Calculated properties

Crystal & Symmetry & System & Theory & Remark & Result & lab value \\
\hline
Ga4C & R-3m & +1% biaxial strain in the (0001) plane & MACE-MPA-0 (machine-learned potential) & - & mean atomic volume 19.7 Å^3/atom & - \\
TaLaBa$_2$O$_6$ & Fm$\bar{3}$m, #225 & - & PET-MAD-S 1.6 (machine-learned potential) & - & mean atomic volume 16.4 Å^3/atom & - \\
Li$_4$NaK$_3$S$_4$ & P$\bar{4}$3m, #215 & - & DFT-LDA & - & m$_e$* 0.35 m_0 & - \\
vacancy-ordered double perovskite cesium tin(IV) chloride & Fm$\bar{3}$m, #225 & +2.4% isotropic strain within the (001) plane & r2SCAN meta-GGA & - & total energy per atom referenced to zero strain 1.929 meV atom⁻¹; mean in-plane stress σ$_∥$ (positive = tensile) 0.381 GPa & - \\
HfZrO$_4$ & Cmmm, #65 & - & DFT (PBE) & - & direction-averaged hole mass m$_h$ (harmonic mean) 2.041 m_0 & - \\
Mn$_3$MgLi$_2$O$_8$ & R$\bar{3}$m, #166 & (0001) plane strained biaxially by -2.4%, remaining dimensions unchanged & DFT (PBE) & - & magnetization M 0.64 μB/atom & Mn3MgLi2O8 (P4332): net moment = 0.643 μB/atom (roughly, at 1.8 K, by magnetisation measurements, on a polycrystal) \\
ScBN$_2$ & Amm2, #38 & using the AlBN$_2$ cell parameters & r²SCAN+rVV10 & - & calculated lowest direct bandgap 1.006 eV & - \\
Bi$_2$O$_2$BrI & P4mm, #99 & - & DFT-LDA & - & m$_e$* 0.38 m_0 & - \\
LiHNb$_2$O$_6$ & R3, #146 & - & DFT (PBE) & without LO-TO splitting & ω$_{max}$(Γ) 1231 cm⁻¹ & - \\
Zn$_2$CdMg$_3$O$_6$ & Pm, #6 & - & SevenNet-0 (machine-learned potential) & - & mean atomic volume 13.1 Å^3/atom & - \\
Mg2HgZnO4 & P4mm & - & r2SCAN meta-GGA & - & mean atomic volume 11.2 Å^3/atom & - \\
2H-SnS2 & P-3m1 & +2.4% biaxial strain in the (0001) plane & SevenNet-0+D3(BJ) (machine-learned potential) & - & total energy per atom referenced to zero strain 10.08 meV atom⁻¹; mean in-plane stress σ$_∥$ (positive = tensile) 2.867 GPa & - \\
rhombohedral lanthanum tungsten nitride & - & - & PET-OMat-S (machine-learned potential) & - & E$_{form}$ -1.09 eV per atom & - \\
ZrTiC$_2$ & P4/mmm, #123 & - & revPBE & - & E$_{form}$ -0.85 eV per atom & - \\
Pt$_6$MgCaO$_8$ & Pm$\bar{3}$, #200 & +2% isotropic strain within the (110) plane & MACE-MPA-0 (machine-learned potential) & - & total energy per atom referenced to zero strain 6.234 meV atom⁻¹; mean in-plane stress σ$_∥$ (positive = tensile) 4.255 GPa & - \\
Mn9InGa2 & P-62m & +2% biaxial strain in the (0001) plane & DFT (PBEsol) & doubtful & electronic DOS in a window of about ±0.4 eV centered on the Fermi energy 1.229 states/eV per atom; degree of spin polarisation around E$_F$ -11.72 %; maximum site-projected spin moment 1.018 μ_B; total energy per atom referenced to zero strain 10.46 meV atom⁻¹; mean in-plane stress σ$_∥$ (positive = tensile) 6.853 GPa & - \\
gallium(III) nitride & P6$_3$/mmc, #194 & - & DFT (PBEsol) & doubtful: it includes the strain energy of another functional's geometry & energy difference ΔE with respect to the wurtzite phase 568.5 meV atom⁻¹ & - \\
LiNbO3-type zinc metatitanate & - & - & PBEsol0 & - & calculated lowest direct bandgap 5.319 eV & ZnTiO3 (R-3): band gap = 3.1 eV \\
orthorhombic dicalcium silicide & - & shear strain of +5.4% between the [100] and [010] directions & DFT (PBE) & - & calculated E$_g$ 0.20 eV & unstrained Ca2Si (Pnma): band gap = 0.9 eV (298 K, from conductivity slope or optical absorption edge, not stated which) \\
Ge$_2$SSe & - & 2D sheet & DFT (PBEsol) & - & in-plane ⟨Y$_{2D}$⟩ 41.00 N/m & - \\
SnTiPb$_2$O$_6$ & P4mm, #99 & - & DFT (PBEsol) & without LO-TO splitting & ω$_{max}$(Γ) 730 cm⁻¹ & - \\
NbTi$_2$N$_3$ & C2/m, #12 & shear strain of +2.4% between the [010] and [100] directions & DFT-LDA & - & electronic DOS in a window of about ±0.4 eV centered on the Fermi energy 0.420 states/eV per atom; total energy per atom referenced to zero strain 3.260 meV atom⁻¹; stress in shear 4.652 GPa & - \\
Pt$_3$W & I4/mmm, #139 & (001) plane strained biaxially by -2.25%, remaining dimensions unchanged & r2SCAN meta-GGA & - & wavenumber of the lowest-lying optical phonon at the Brillouin zone centre (negative if imaginary) 122.1 cm⁻¹ & - \\
tantalum mononitride & P6$_3$/mmc, #194 & - & DFT (PBE) & - & wavenumber of the lowest-lying optical phonon at the Brillouin zone centre (negative if imaginary) 113.8 cm⁻¹ & - \\